* Ru4C3Si in R3, No. 146: DFT (PBEsol) density of states within about 0.2 eV of the Fermi energy 0.478 states/eV per atom
* KH2PO3S in Cm, No. 8, ε_biax = +0.5% in the (010) plane: DFT (PBEsol) total (electronic + ionic) dielectric constant 7.0
* ordered Cd0.5Zn0.5S0.5Se0.5 in R3m, No. 160, ε_biax = -1% in the (0001) plane: PET-OMat-S (machine-learned potential) frequency of the lowest Γ-point optical mode (negative values denote imaginary frequencies) 47.32 cm⁻¹
* Pb2CdS3 in P-3m1, No. 164: MACE-MPA-0 (machine-learned potential) ΔH_f -0.52 eV/atom
* CoCuAl3 in I4mm, No. 107: DFT (PBE) ΔH_f -0.27 eV/atom
* Y5Si3C in P63/mcm: DFT (PBE) ΔH_f -0.66 eV/atom
* HfZr2NbO8 in R-3m, No. 166, under 7.5 GPa pressure: r2SCAN+rVV10 (remark: doubtful) density of states within about 0.4 eV of the Fermi energy 0.318 states/eV per atom
* SnPtSe4, isolated sheet: DFT (PBE) CBM depth below vacuum 4.58 eV
* cubic perovskite PbTiO3: DFT (r2SCAN) cell volume per atom 12.2 Å³ per atom; vs experiment: PbTiO3 (P4mm): volume = 12.66 Å³/atom (90 K, diffraction)
* ordered Ga0.4Al0.6P0.4As0.6 in Cm, No. 8: rSCAN theoretical minimum direct energy gap 1.849 eV
* WC-type MoN in P-6m2: DFT (r2SCAN) cell volume per atom 10.1 Å³ per atom; vs experiment: MoN (P63mc): volume = 10.01 Å³/atom (diffraction)
* LaTeCl in P4/nmm: DFT (PBEsol) (remark: doubtful: two programs disagree under PBEsol) directional harmonic mean hole mass ⟨1/m_h*⟩⁻¹ 0.698 m₀
* Ti2PtSe2Te4 in P3m1, No. 156, [11-20] axis strained by -4.5%, remaining dimensions unchanged: optB88-vdW theoretical band gap E_g 0.00 eV
* TiMoCN in R3m, No. 160: SevenNet-0 (machine-learned potential) cell volume per atom 10.0 Å³ per atom
* SrFe2P4O14 in P-1, -3% biaxial strain in the (001) plane: MACE-MPA-0 (machine-learned potential) (remark: not the ground state) energy relative to the unstrained structure 10.19 meV/atom, mean in-plane normal stress in the tension-positive convention -4.188 GPa
* LuTaO4 in P-4m2: DFT (PBEsol) ΔH_f -3.34 eV/atom
* ordered InP0.5As0.5 in P-4m2, No. 115: PET-MAD-S 1.6 (machine-learned potential) cell volume per atom 27.1 Å³ per atom
* wurtzite MgO: HSE06@PBE theoretical band gap E_g 4.99 eV; vs experiment: MgO (phase not stated): band gap = 7.8 eV (bulk value, approximate)
* Ba3TaTi2O9 in Cmmm: WC theoretical band gap E_g 0.00 eV
* Mg3CdZn2Te6 in P3m1, No. 156: DFT (PBEsol) Debye temperature from elastic constants 183.9 K
* InGa2P2As in I-4m2, No. 119: GW (G0W0 from PBE) theoretical band gap E_g 1.50 eV
* GeSSe in P2/m, No. 10: PBE+D3(BJ) theoretical band gap E_g 0.00 eV
* Sr2ZrSnO6 in I4/m, No. 87, [001] axis strained by +1.6%, remaining dimensions unchanged: DFT (PBEsol) energy relative to the unstrained structure 3.208 meV/atom, σ (uniaxial, tension positive) 4.895 GPa
* orthorhombic CaBr2, ε_biax = -2.4% in the (100) plane: DFT (PBEsol) first-shell Ca bond distance (max.) 2.885 angstrom, strain component in the direction normal to (100) 2.720 %
* Fe2ZrSi2 in I4/mmm, No. 139, ε_biax = +1.2% in the (001) plane: DFT (LDA) density of states within about 0.2 eV of the Fermi energy 0.704 states/eV per atom
* ordered In0.5Al0.5Sb in P-4m2, No. 115: revPBE average electron effective mass 0.04 m₀
* 2H-WSe2 in P63/mmc, -2.4% uniaxial strain along [0001]: PBE+D3(BJ) (remark: without LO-TO splitting) top zone-centre optical mode 308 cm⁻¹; vs experiment: unstrained WSe2 (P63/mmc): highest zone-centre phonon = 310 cm⁻¹ (resonant Raman scattering)
* ordered Mg0.25Cd0.5Zn0.25O in Cm, No. 8, under 5 GPa pressure: DFT (PBEsol) first-shell Zn bond distance (max.) 2.008 angstrom, relative change in volume ΔV/V_0 -4.080 %
* NbS2, isolated sheet: revPBE ΔH_f -1.02 eV/atom
* ordered Sn0.5Ge0.5O2 in Pnc2, No. 30, ε_biax = +3% in the (001) plane: DFT (PBEsol) (remark: doubtful) directional harmonic mean hole mass ⟨1/m_h*⟩⁻¹ 1.752 m₀
* V3Al9Ge in P63/mmc, No. 194: DFT (PBE) unit-cell parameter a 7.660 angstrom, c 8.103 angstrom
* ordered Mg0.5Cd0.5Ga2O4 in F-43m, No. 216, ε_biax = +2% in the (001) plane: SevenNet-0+D3(BJ) (machine-learned potential) energy relative to the unstrained structure 3.865 meV/atom, mean in-plane normal stress in the tension-positive convention 2.705 GPa